Q: What does GFN1-xTB (tight binding) give for BN (space group P-6m2) (-1.5% biaxial strain in the (0001) plane)?
A: The ΔE vs. the undeformed cell is 14.62 meV/atom and the ⟨σ∥⟩ (tension positive) is -17.48 GPa.

Task: estimate the MACE-MPA-0 (machine-learned potential) result for NiCo2Ge2 (space group P3m1).
Answer: formation energy from the elements -0.16 eV atom⁻¹

Q: What does SevenNet-l3i5 (machine-learned potential) give for Cr2Te3 (space group R-3)?
A: The average volume per atom is 25.3 Å³ per atom.
When Cr2Te3 (P-31c) is measured, the volume is 24.27 Å³/atom (diffraction).

Task: estimate the r²SCAN result for Rb2PbClF6 (space group Fm-3m).
Answer: average volume per atom 21.7 Å³ per atom

Q: What does PET-OMAD-S (machine-learned potential) give for Pt2Mo-type VNi2 (+1% uniaxial strain along [100])?
A: The average volume per atom is 11.0 Å³ per atom.
When unstrained VNi2 (Immm) is measured, the volume is 11.57 Å³/atom (diffraction).

Task: estimate the WC result for a sheet of Hf3S4Se2 (-1.5% biaxial strain in its plane).
Answer: directionally averaged hole effective mass (harmonic mean) 0.202 m_e

Q: What does PET-OMAD-S (machine-learned potential) give for ZrWN2 (space group R-3m)?
A: The average volume per atom is 10.7 Å³ per atom.

Q: What does MACE-MPA-0 (machine-learned potential) give for TaV3O8 (space group Amm2) (remark: without LO-TO splitting)?
A: The highest phonon wavenumber at q = 0 (without LO–TO splitting) is 848 cm⁻¹.

Task: estimate the MACE-MPA-0+D3(BJ) (machine-learned potential) result for rocksalt NaF (space group Fm-3m).
Answer: bulk modulus B0 34 GPa
In experiments on NaF (Fm-3m), the bulk modulus is 46.5 GPa (NaCl structure, 298 K, adiabatic).

Q: What does GGA-PBEsol give for Ag2In2Si (space group Cm)?
A: The shortest bond length from In to its first coordination sphere is 2.892 Å and the distance from indium to the furthest atom in its first coordination sphere is 3.435 Å.

Task: estimate the MACE-MPA-0 (machine-learned potential) result for ordered Sn0.5Si0.5O2 (space group Pc).
Answer: softest optical mode frequency at q = 0 (negative if unstable) 53.87 cm⁻¹

Q: What does PBE+D3(BJ) give for Ti2CO2 (space group I-4m2) (-2.4% biaxial strain in the (110) plane)?
A: The relative change in the (110) interplanar spacing is 1.944 %.

Q: What does SevenNet-0 (machine-learned potential) give for In4N3Sb (space group P3m1) (at 2 GPa)?
A: The average volume per atom is 19.1 Å³ per atom.

Q: What does r²SCAN give for Tl2VCS (space group P-6m2) (remark: doubtful: it includes the strain energy of another functional's geometry)?
A: The formation energy from the elements is 0.14 eV atom⁻¹.

Q: What does r2SCAN+D3(BJ) give for WMoP2I2 (space group Pmc2_1)?
A: The lattice constant a is 3.434 Å, the cell length b is 12.69 Å, the unit-cell parameter c is 6.182 Å, the volumetric mass density is 7.341 g/cc, the average nearest-neighbor distance is 2.523 Å and the shortest bond length from W to its first coordination sphere is 2.418 Å.

Task: estimate the GGA-PBEsol result for ZnO (space group P4_2/mnm) (-1.5% uniaxial strain along [100]).
Answer: unit-cell parameter c 3.261 Å, volumetric mass density 5.468 g/cc, average nearest-neighbor distance 1.940 Å, shortest bond length from Zn to its first coordination sphere 1.940 Å, distance from zinc to the furthest atom in its first coordination sphere 2.013 Å and ⟨ε⊥⟩ 0.549 %
Experimentally, unstrained ZnO (zincite, P63mc) has a density of 5.6 g/cm³ (synthetic).

Task: estimate the GGA-PBE result for α′-CoFe (remark: doubtful).
Answer: average Fermi velocity 3.478 10⁵ m/s

Task: estimate the GGA-PBEsol result for GeSb2Te4 (space group I-4m2).
Answer: average volume per atom 30.5 Å³ per atom

Task: estimate the DFT-LDA result for GeSb2Se4 (space group R-3m).
Answer: density of states N(E) averaged over approximately EF ± 0.2 eV 0.236 states/eV per atom

Q: What does PBE+D3(BJ) give for W3ReS8 (space group P-6m2)?
A: The formation energy from the elements is -0.80 eV atom⁻¹.

Task: estimate the HSE result for hexagonal CdTe (space group P6_3mc).
Answer: calculated band gap 1.64 eV
Measurements on CdTe (P63mc) find a band gap of 1.47 eV (film, UV-Vis absorption).

Q: What does GGA-PBEsol give for Nb6AlP (space group Pm-3)?
A: The average volume per atom is 16.3 Å³ per atom.

Q: What does GFN1-xTB (tight binding) give for PbSi3C2Ge2 (space group P3m1) (at 4 GPa)?
A: The average volume per atom is 16.7 Å³ per atom.

Q: What does PET-OMAD-S (machine-learned potential) give for HfNb3Si4 (space group Pm)?
A: The formation energy from the elements is -0.74 eV atom⁻¹.